DFT results

1. Nb<sub>2</sub>Cr<sub>4</sub>Mo<sub>3</sub> (P-3m1, trigonal): SevenNet-0 (machine-learned potential) formation energy 0.0 eV per atom
2. Cd<sub>3</sub>Zn<sub>3</sub>SSe<sub>5</sub> (P3m1, trigonal): DFT-PBEsol volume 25 Å³ per atom
3. HfZrIrCo (F-43m, cubic): DFT-PBEsol (remark: not the ground state) volume 16 Å³ per atom
4. Ti<sub>3</sub>Cu<sub>4</sub>SiGe (P-62c, hexagonal): DFT-PBEsol calculated band gap 0.0 eV
5. Sc<sub>6</sub>S<sub>2</sub>OSe<sub>6</sub> (Imm2, orthorhombic), -1.2% biaxial strain parallel to (001): PET-MAD-S 1.6 (machine-learned potential) volume 31 Å³ per atom
6. MgSr (Pm-3m, cubic): MS-B86bl volume 38 Å³ per atom
7. Ba3Mg3In2Ga (P-62m), +3% biaxial strain in the (11-20) plane: DFT-PBEsol density of states within about 0.2 eV of the Fermi level 0.854 states/eV per atom, mean in-plane stress, positive in tension 1.333 GPa
8. Co<sub>2</sub>Ni<sub>2</sub>SnSi (Pmc2<sub>1</sub>, orthorhombic): PET-OMat-S (machine-learned potential) volume 12 Å³ per atom
9. VPt<sub>2</sub>S<sub>2</sub>Se<sub>4</sub> (P3m1, trigonal), spin polarisation off: r²SCAN-L density of states within about 0.4 eV of the Fermi level 0.421 states/eV per atom
10. LaCuAl<sub>4</sub>Ge<sub>2</sub> (R-3m, rhombohedral): AM05 (remark: doubtful: it includes the strain energy of another functional's geometry) formation energy -0.3 eV per atom
11. Ba<sub>3</sub>Sc<sub>2</sub>Cu<sub>2</sub>O<sub>5</sub>S<sub>2</sub> (I4/mmm, tetragonal), +0.5% biaxial strain parallel to (110): DFT-HSE06 calculated band gap 3.0 eV; vs lab value: unstrained Ba3Sc2Cu2O5S2 (I4/mmm): band gap = 3.24 eV (powder, diffuse reflectance)
12. orthorhombic-I HfO<sub>2</sub> (Pbca, orthorhombic), uniaxial [100] strain of +1%: DFT-r2SCAN energy relative to the unstrained cell 1.105 meV/atom, uniaxial stress, positive in tension 3.562 GPa
13. Rh<sub>4</sub>CuNiAl<sub>6</sub> (C2/m, monoclinic): MACE-MPA-0 (machine-learned potential) shear modulus (Hill average) 78.63 GPa, Young's modulus (Hill average) 205.9 GPa, Poisson's ratio (Hill average) 0.309, longitudinal speed of sound in a polycrystal 6.265 km/s, transverse speed of sound in a polycrystal 3.292 km/s, elastic Debye temperature 463.0 K
14. Ba3Tb2O5Cl2 (I4/mmm), +1.2% biaxial strain in the (110) plane: SevenNet-l3i5 (machine-learned potential) volume 22 Å³ per atom
15. Li2HgGeS3Se (Cc): r²SCAN-L (remark: doubtful: it includes the strain energy of another functional's geometry) energy relative to the Cm order 11.74 meV/atom
16. Co<sub>5</sub>Pb (Cmmm, orthorhombic): MS2 density of states within about 0.2 eV of the Fermi level 0.708 states/eV per atom, spin polarisation near the Fermi level -41.77 %, largest spin moment on one atom 1.657 μB